HSE06 gives BeCd₅Te₆ [P3m1] a calculated VBM–CBM gap of 1.69 eV. r2SCAN+D3(BJ) gives HfZrSnSe₆ [R-3] (R-3 ordering, 0% unlike pairs) a calculated VBM–CBM gap of 0.28 eV. HISS predicts that BaMgZn₂ [R3m] has a calculated VBM–CBM gap of 0.00 eV. HSE06+D3(BJ) predicts that CuSn₃Zn₂O₆ [Cmm2] has a calculated VBM–CBM gap of 1.49 eV. HSE06+D3(BJ) predicts that C₁₀H₈N₂O₂Te [P-1] has a calculated VBM–CBM gap of 3.11 eV. r²SCAN gives Cs₄Se₂TeS₃ [P1] (P1 ordering, 75% unlike pairs) (remark: doubtful: a label or description may not fit the structure that was computed) a calculated VBM–CBM gap of 1.11 eV. HSE06+D3 predicts that Hf₃PtS₂Se₆ [P2/m] (uniaxial strain ∥ [010]: -0.5%) has a calculated VBM–CBM gap of 0.87 eV. mBJ predicts that TiSn2O6 [P-31m] has a calculated VBM–CBM gap of 3.35 eV. HSE06 gives AgInTe₂ [I-42d] (+1% (100) biaxial strain, out-of-plane dimension fixed) a calculated VBM–CBM gap of 0.95 eV. Experimentally, unstrained AgInTe2 (I-42d) has a band gap of 1.0 eV. HSE03 gives Ti₂Co₂Pd₂GaAl [P-4m2] (in the Mn₂Co₂Pd₂GaAl lattice) a calculated VBM–CBM gap of 0.00 eV. PBEsol predicts that Al₃Ga₂P₂As₃ [Cm] has a calculated VBM–CBM gap of 1.31 eV. DD-r2SCANH gives tetragonal perovskite SrZrO₃ (external pressure of 6 GPa) a calculated VBM–CBM gap of 6.18 eV. HSE06 gives InGaWO₆ [P-31c] (uniaxially strained by -1.5% along [0001], zero transverse strain) a calculated VBM–CBM gap of 4.14 eV. MVS gives ZnHg₄S₂Se₃ [I-4m2] a calculated VBM–CBM gap of 0.79 eV. CAM-B3LYP predicts that B-Ta₂O₅ (uniaxial strain ∥ [100]: +0.75%) has a calculated VBM–CBM gap of 7.78 eV. Experiment gives unstrained Ta2O5 (phase not stated) a band gap of 4.1 eV (approximate value). HSE06 gives MoAu₅ [Cmmm] (in the MoRh₅ lattice) a calculated VBM–CBM gap of 0.00 eV. HSE06 predicts that Sr₂HfPt₄Ga₃ [P-4m2] has a calculated VBM–CBM gap of 0.00 eV. HLE17 predicts that Ga₃Al₅PAs₇ [Pm] has a calculated VBM–CBM gap of 1.54 eV. LDA gives In₄Ga₃P₆Sb [R3m] a calculated VBM–CBM gap of 0.00 eV. r²SCAN predicts that Co2NiCu2Al5 [Cm] has a calculated VBM–CBM gap of 0.00 eV. GAM predicts that MgVCl6 [R-3] has a calculated VBM–CBM gap of 0.00 eV. r²SCAN gives C12H16Cl2CuN4O8 [P-1] a calculated VBM–CBM gap of 0.00 eV. r2SCAN+rVV10 gives C₂₂F₁₄ [C2/m] (external pressure of 8 GPa) a calculated VBM–CBM gap of 2.13 eV. As measured, C22F14 (P21/c) has a band gap of 2.5 eV (film, 10 nm). HSE06 predicts that BiTaSe₄ [Pnna] has a calculated VBM–CBM gap of 0.19 eV. BEEF-vdW predicts that C₆H₈N₂O₂ [P2₁/c] (external pressure of 1.5 GPa) has a calculated VBM–CBM gap of 2.19 eV. v2-sregTM gives TaWV2GeSi [Pm] a calculated VBM–CBM gap of 0.00 eV. PBEsol predicts that MnFeCo₃Ni₂Pd [C2/m] has a calculated VBM–CBM gap of 0.00 eV. SCAN gives Hg₂Cd₃Se₄Te [Imm2] (biaxially strained by -1% in the (100) plane) a calculated VBM–CBM gap of 0.00 eV. HSE06 predicts that Ba₄SnGe₃O₁₂ [P1] (+2% (001) biaxial strain, out-of-plane dimension fixed) has a calculated VBM–CBM gap of 4.64 eV. DD-r2SCANH predicts that CH₆N₄O₄ [P2₁/c] has a calculated VBM–CBM gap of 5.43 eV. GW (G0W0@HSE06) predicts that ZrAs₂O₆F₂ [P-3m1] has a calculated VBM–CBM gap of 7.42 eV. HSE03 predicts that Hf₂GaAl₃ [R-3m] has a calculated VBM–CBM gap of 0.00 eV.